DFT results

Mo$_{3}$SnS$_{8}$ in Imm2 by GFN1-xTB (tight binding) → electronic DOS in a window of about ±0.4 eV centered on the Fermi energy 0.197 states/eV per atom
shandite Co$_{3}$Sn$_{2}$S$_{2}$, collinear AFM, moments changing sign from one (0001) plane to the next by DFT-PBE → electronic DOS in a window of about ±0.4 eV centered on the Fermi energy 0.548 states/eV per atom, max. atomic spin moment m$_{s}$ 0.210 μ_B; vs experiment: Co3Sn2S2 (rhombohedral shandite, R-3m): ordered moment 0.33 μB (single crystal, for Co, 10 K, SQUID hysteresis loop)
monoclinic Mo3ReS5Se3 in Pm by PBE+D3(BJ) → electronic DOS in a window of about ±0.4 eV centered on the Fermi energy 0.261 states/eV per atom
LiAg2Sn in Pm-3m by DFT-r2SCAN (remark: doubtful) → electronic DOS in a window of about ±0.4 eV centered on the Fermi energy 0.203 states/eV per atom, relative energy vs. Fm$\bar{3}$m ordering 76.07 meV per atom
VTaGe$_{4}$ in Pmc2$_{1}$ by DFT-PBEsol → electronic DOS in a window of about ±0.4 eV centered on the Fermi energy 0.569 states/eV per atom
Al$_{6}$N$_{5}$Sb in Cm by DFT-PBEsol → electronic DOS in a window of about ±0.4 eV centered on the Fermi energy 0.107 states/eV per atom
W$_{3}$MoS$_{2}$Te$_{6}$ in Pm, at 1 GPa by PBE+D3(BJ) → electronic DOS in a window of about ±0.4 eV centered on the Fermi energy 0.314 states/eV per atom
Pt$_{3}$NiSi$_{4}$ in Pmc2$_{1}$, (001) in-plane biaxial strain of +1.5%, no out-of-plane cell relaxation by r²SCAN+rVV10 → electronic DOS in a window of about ±0.4 eV centered on the Fermi energy 0.276 states/eV per atom
tetragonal MgCuO2 in P4mm by rev-vdW-DF2 (remark: doubtful) → electronic DOS in a window of about ±0.4 eV centered on the Fermi energy 0.223 states/eV per atom
MnFePtPd$_{9}$ in P3m1 by LAK → electronic DOS in a window of about ±0.4 eV centered on the Fermi energy 0.760 states/eV per atom, spin polarization around the Fermi energy -49.02 %, max. atomic spin moment m$_{s}$ 4.196 μ_B
WMo$_{2}$VS$_{8}$ in Pmm2 by GFN1-xTB (tight binding) (remark: doubtful: it relaxed to a cell whose proportions differ from the given one's by over 8%) → electronic DOS in a window of about ±0.4 eV centered on the Fermi energy 0.393 states/eV per atom, Voigt–Reuss–Hill shear modulus 22.43 GPa, Hill Young's modulus E$_{H}$ 58.54 GPa, Poisson's ratio from the Hill-averaged bulk and shear moduli 0.305
NbZrC$_{2}$ in P3m1 by DFT (LDA) → electronic DOS in a window of about ±0.4 eV centered on the Fermi energy 0.313 states/eV per atom
Ta3Nb3As2P4 in Cm, -1% biaxial strain in the (001) plane by DFT-PBE → electronic DOS in a window of about ±0.4 eV centered on the Fermi energy 0.234 states/eV per atom, E(ε) − E(0) 3.116 meV per atom, average in-plane stress (tensile positive) -2.937 GPa
TiNbSi$_{4}$ in Pmma, (001)-plane biaxial strain: -3% by DFT-r2SCAN → electronic DOS in a window of about ±0.4 eV centered on the Fermi energy 0.326 states/eV per atom, E(ε) − E(0) 34.38 meV per atom, average in-plane stress (tensile positive) -12.87 GPa
Hf2TiMoSi2 in P21/m, -1.2% biaxial strain in the (010) plane by DFT-PBE → electronic DOS in a window of about ±0.4 eV centered on the Fermi energy 0.581 states/eV per atom, spin polarization around the Fermi energy -10.59 %, max. atomic spin moment m$_{s}$ 0.329 μ_B, E(ε) − E(0) 3.991 meV per atom, average in-plane stress (tensile positive) -3.050 GPa
Hf4Mo2CN5 in P-3m1 by DFT-r2SCAN → electronic DOS in a window of about ±0.4 eV centered on the Fermi energy 0.372 states/eV per atom
Cr$_{2}$CN in P4/mmm by DFT-PBE → electronic DOS in a window of about ±0.4 eV centered on the Fermi energy 0.769 states/eV per atom, Voigt–Reuss–Hill shear modulus 144.8 GPa, Hill Young's modulus E$_{H}$ 364.4 GPa, max. atomic spin moment m$_{s}$ 1.832 μ_B
TaNb$_{2}$MoCo$_{8}$ in P3m1 by r²SCAN+rVV10 → electronic DOS in a window of about ±0.4 eV centered on the Fermi energy 1.155 states/eV per atom, spin polarization around the Fermi energy -25.37 %, max. atomic spin moment m$_{s}$ 1.766 μ_B
Cu$_{2}$Cd$_{5}$ in P6$_{3}$/mmc, +1.5% [0001] uniaxial strain, lateral dimensions fixed by PBE+D3(BJ) → electronic DOS in a window of about ±0.4 eV centered on the Fermi energy 0.240 states/eV per atom
NbW$_{3}$S$_{8}$ in Cmcm by r²SCAN+SOC (remark: doubtful) → electronic DOS in a window of about ±0.4 eV centered on the Fermi energy 0.231 states/eV per atom
WMo3SeTe7 in Pm, +1.6% biaxial strain in the (001) plane by r²SCAN+D3(BJ) → electronic DOS in a window of about ±0.4 eV centered on the Fermi energy 0.316 states/eV per atom, average in-plane stress (tensile positive) 2.301 GPa
TaNbC in P3m1, P3m1 site ordering, fraction of unlike pairs = 17% by DFT-PBE → electronic DOS in a window of about ±0.4 eV centered on the Fermi energy 0.374 states/eV per atom
CdO in P4/nmm by DFT (LDA) (remark: doubtful) → electronic DOS in a window of about ±0.4 eV centered on the Fermi energy 0.131 states/eV per atom
Cd$_{2}$NiH$_{4}$ in Cmmm, keeping the Mg$_{2}$NiH$_{4}$ lattice by DFT-PBE → electronic DOS in a window of about ±0.4 eV centered on the Fermi energy 0.114 states/eV per atom
Ti$_{2}$NbMoS$_{8}$ in C2/m, (100)-plane biaxial strain: +0.5% by GFN1-xTB (tight binding) → electronic DOS in a window of about ±0.4 eV centered on the Fermi energy 0.933 states/eV per atom
PdIrSi2 in Pmm2 by TPSS → electronic DOS in a window of about ±0.4 eV centered on the Fermi energy 0.291 states/eV per atom
Hf$_{2}$MoWSi$_{8}$ in C222, keeping the Ti$_{2}$MoWSi$_{8}$ lattice by DFT-PBE → electronic DOS in a window of about ±0.4 eV centered on the Fermi energy 0.298 states/eV per atom
Chevrel-type LuMo$_{6}$S$_{8}$, (0001)-plane biaxial strain: +2.4% by DFT-PBEsol (remark: doubtful) → electronic DOS in a window of about ±0.4 eV centered on the Fermi energy 0.280 states/eV per atom
Ru$_{2}$CoNiSi$_{8}$ in R3m by DFT-r2SCAN → electronic DOS in a window of about ±0.4 eV centered on the Fermi energy 0.322 states/eV per atom
WIr3O8 in R-3, +2.4% biaxial strain in the (0001) plane, other dimensions held by DFT-PBE → electronic DOS in a window of about ±0.4 eV centered on the Fermi energy 0.319 states/eV per atom
LaFe3Si2 in P6/mmm, spins ferromagnetic by DFT-PBE → electronic DOS in a window of about ±0.4 eV centered on the Fermi energy 1.019 states/eV per atom, spin polarization around the Fermi energy -55.96 %, max. atomic spin moment m$_{s}$ 1.356 μ_B
Ti3V2Si3 in P63/mcm, -3% biaxial strain in the (10-10) plane, other dimensions held by DFT-PBE → electronic DOS in a window of about ±0.4 eV centered on the Fermi energy 0.623 states/eV per atom